Simulation summary

Pd-Cu-In compound Pd4CuIn5 (P3m1, #156), +2% biaxial strain parallel to (0001) by mBEEF -> calculated band gap 0.00 eV
tin lead silicide Sn2Pb3Si3 (Amm2, #38), +1.5% biaxial strain parallel to (001) by r²SCAN -> E(ε) − E(0) 3.031 meV per atom, average in-plane stress (tensile positive) 1.011 GPa
Cs2Sb2TeSe3 (P1, #1) by SCAN -> electron band mass 0.63 m_e
Pd-Ni compound PdNi6 (C2/m, #12) by GGA-PBEsol -> electronic density of states near the Fermi level (within about 0.2 eV) 1.654 states/eV per atom, spin polarization near the Fermi level -79.73 %, maximum site-projected spin moment 0.727 Bohr magnetons
Ruddlesden–Popper Sr3Ti2O7 (I4/mmm), -0.75% biaxial strain in the (100) plane by HSE06 -> volume per atom 12.7 Å3/atom; vs lab value: unstrained Sr3Ti2O7 (I4/mmm): volume = 12.92 Å³/atom (diffraction)
ZrW2S4Se2 (P-3m1, #164) by r2SCAN+rVV10 -> calculated density 6.733 g cm⁻³, average distance from each atom to its closest neighbor 2.493 Å, lattice parameter along the a axis 3.436 Å, cell parameter along the c axis 17.98 Å, mean bond length between the Zr site and its 6 nearest neighbours 2.521 Å
HfS2Br2 (C2/m, #12) by PET-OMAD-S+D3(BJ) (machine-learned potential) -> E_form -1.41 eV per atom
strontium calcium oxide SrCaO4 (C2/m, #12) by HSE06 -> calculated E_g^dir 4.391 eV